Sn2GeSi [Cm]
functional: MS2
calculated E_g: 0.0 eV

body-centered tetragonal OZn
functional: LDA
mean atomic volume: 12 Å^3/atom
expt.: OZn (P63mc): volume 11.90 Å³/atom (293 K, diffraction)

Al₂As₃Ga [#44], at 6 GPa
functional: PBEsol
a-axis lattice constant: 3.921 Å
b-axis lattice constant: 11.76 Å
lattice constant c: 5.538 Å
theoretical density: 4.534 g/cc
mean NN distance: 2.398 Å
d_min(As–first shell): 2.396 Å

RuTl₃ [#136]
functional: r2SCAN
remark: doubtful: the gap is so narrow that the bands may be inverted
conduction-band effective mass: 1.17 m₀

CaP₂Zn₂ [#164], +1.5% biaxial strain in the (11-20) plane, other dimensions held
functional: PBEsol
remark: without LO-TO splitting
highest Γ-point phonon frequency: 288 cm^-1

BiSb₃Te₆, 2D sheet
functional: HSE06
calculated E_g: 1.1 eV

GaSe, 2D sheet, +1.5% uniaxial strain in its plane, at right angles to a shortest lattice vector
functional: PBE+SOC
calculated minimum vertical band gap: 1.754 eV

Nb₅P₆ [#193]
functional: MACE-MPA-0 (machine-learned potential)
remark: without LO-TO splitting
highest Γ-point phonon frequency: 326 cm^-1

Ti3SiGe4 [P-43m]
functional: PBE
theoretical density: 3.894 g/cc
mean NN distance: 2.478 Å
a-axis lattice constant: 5.820 Å
average distance from the Ti site to its 4 nearest neighbors: 2.550 Å

Cd4SnS3Te2 [I4mm], at 1.5 GPa
functional: r2SCAN
average DOS within approximately ±0.2 eV of the Fermi level: 0.142 states/eV per atom

Bi2S3, sheet
functional: LDA
formation energy from the elements: -0.3 eV/atom

IrPt₆Rh [#187], -3.6% biaxial strain in the (0001) plane
functional: r2SCAN
out-of-plane strain normal to (0001): 3.490 %